Computed values

- TaAsO(0 1 0) (P2$_1$/c), film 8.4 angstroms in thickness: r2SCAN density of states within about 0.2 eV of the Fermi level 0.248 states/eV per atom
- SnSSe (P3m1), ultrathin sheet, 2L: LDA calculated band gap 0.64 eV; vs measured: SnSSe (alloy, P-3m1): band gap 1.59 eV (nanostructure, diffuse reflectance)
- NbSiC$_2$ (R3m), neutral O interstitial, 28 atoms per supercell: r2SCAN density of states within about 0.4 eV of the Fermi level 0.355 states/eV per atom
- CsCl-type ZnMn, Al-for-Zn substitution, 1 out of 16: PBE lattice constant a 3.023 Å, mean distance from the doped site to its 8 nearest neighbours 2.628 Å, change in volume per atom 0.080 %
- Ga$_2$In$_2$As$_3$Sb (Cm): PET-OMAD-S (machine-learned potential) elastic Debye temperature 240.6 K
- NaAlTe2 (Amm2), neutral Al-on-Te antisite (4-fold site), 36-atom cell, from the pure elements: r2SCAN+D3(BJ) (remark: doubtful: it includes the strain energy of another functional's geometry) defect formation energy 2.80 eV
- NiPdSi2 (Pmn21), (100) surface, 8.5 Å film: AM05 work function 4.58 eV
- Ge4NF4Cl (Cm), sheet, 2 layers: HSE06@PBE calculated band gap 2.66 eV
- lithium aluminide (R-3m), Mg-for-Li substitution, 6.25% Mg-doped, under +2% (111) epitaxial strain: PBEsol lattice constant a 4.558 Å, lattice constant c 10.95 Å, mean distance from the doped site to its 8 nearest neighbours 2.824 Å, change in volume per atom 0.494 %
- NaHS (P21/m), (001) surface, 11.6 Å film: HSE06 ionization energy 5.94 eV
- Nb$_3$Al$_3$N$_8$ (P-6): LDA density 4.107 g/cm³, mean distance to the nearest neighbour 1.859 Å, lattice constant a 8.232 Å, lattice constant c 3.250 Å, mean distance from Al to its 4 nearest neighbours 1.884 Å
- VScGe$_2$(1 0 0) (Pmn2$_1$), film 5.6 angstroms in thickness: TPSS calculated band gap 0.00 eV
- YSc2AlN4 (P2/m), Si substituting for Al, 1 in 4: PET-OMat-S (machine-learned potential) substitution energy 2.06 eV
- MoNbS$_4$ (Cm), ultrathin sheet, 3L: LDA density of states within about 0.2 eV of the Fermi level 0.503 states/eV per atom
- Mn$_2$SeTe (P4mm), ultrathin sheet, layer number N = 1: LDA density of states within about 0.2 eV of the Fermi level 0.597 states/eV per atom, spin polarisation near the Fermi level 45.35 %, largest spin moment on one atom 1.539 μB
- triiron silicide(1 1 0) (Fm-3m), film 4.0 angstroms in thickness: PBE work function 4.67 eV
- cubic zirconium oxysulfide, N-for-S substitution, 1 out of 8: PBEsol substitution energy 3.21 eV
- Ti$_2$SiGe(0 1 0) (C2/m), film 3.6 angstroms in thickness: revPBE work function 3.68 eV
- indium phosphide, film with its surfaces parallel to the (110) planes, ca. 12 Å thick, outermost phosphorus exchanged for nitrogen: LDA ionization energy 4.85 eV
- GaAuLi$_2$ (F-43m), neutral Li-on-Ga antisite defect, 32-atom simulation cell, with respect to the elemental phases: vdW-DF-cx (remark: doubtful: it includes the strain energy of another functional's geometry) defect formation energy 0.58 eV
- ZnMg$_4$O$_5$ (C2/m), neutral Zn-on-Mg antisite defect (site 2 of 2), 30 atoms per supercell: r2SCAN mean outward shift of the defect site's first shell of neighbours 0.028 Å, largest shift of a host atom 0.033 Å
- niobium(0 0 1) (Im-3m), film 9.8 angstroms in thickness: MS2 (remark: doubtful: it includes the strain energy of another functional's geometry) surface energy 2.66 J/m2; vs measured: Nb (Im-3m): mean surface energy 2.21 J/m² (at melting point, in vacuum, zero creep)
- Zn$_3$MgO$_4$ (Pmm2), N-for-O substitution (next to 2 Mg and 2 Zn), doped with 6.25% nitrogen: PBEsol lattice constant a 3.260 Å, lattice constant b 6.519 Å, lattice constant c 4.476 Å, mean distance from the doped site to its 4 nearest neighbours 1.980 Å, change in volume per atom 0.390 %
- TiVMnCo (P4mm): PBEsol lattice constant a 2.898 Å, lattice constant c 5.767 Å, density 7.290 g/cm³, mean distance to the nearest neighbour 2.483 Å, shortest distance between two atoms 2.446 Å
- TiNbTaHfO$_8$ (Cmm2): PBE density 7.245 g/cm³, mean distance to the nearest neighbour 2.029 Å, lattice constant a 6.801 Å, lattice constant b 6.810 Å, lattice constant c 6.217 Å, mean distance from Nb to its 6 nearest neighbours 2.058 Å
- ytterbium telluride, film with its surfaces parallel to the (001) planes, ca. 12 Å thick, outermost ytterbium exchanged for zinc: PBEsol mean distance to the nearest neighbour 2.933 Å, height between the outermost atoms 9.377 Å, distance from a replaced site to the nearest atom of the rest of the film 2.860 Å
- AlGaN$_2$ (P3m1), C-for-N substitution (site 5 of 6), doped with 16.7% carbon: PBE lattice constant a 3.177 Å, lattice constant c 15.81 Å, mean distance from the doped site to its 4 nearest neighbours 2.020 Å, change in volume per atom 2.852 %
- Pd$_2$SrAs$_2$ (I4/mmm), Y-for-Sr substitution, 1 out of 5: PBEsol substitution energy -0.11 eV
- Na3SbS4 (I-43m), (001) surface, 17.8 Å film: LDA calculated band gap 1.83 eV
- Fe3Pd (Cmmm), (010) surface, 6.3 Å film: WC net moment 2.19 μB/atom
- BiSnSbTe$_4$, neutral Bi-on-Sb antisite defect in a sheet, 28 atoms per supercell: PBEsol ionization energy 4.98 eV
- Al$_4$ZnMgO$_8$ (F-43m), neutral O vacancy (next to 3 Al and 1 Zn), 28-atom simulation cell, with respect to the elemental phases: PBEsol defect formation energy 5.86 eV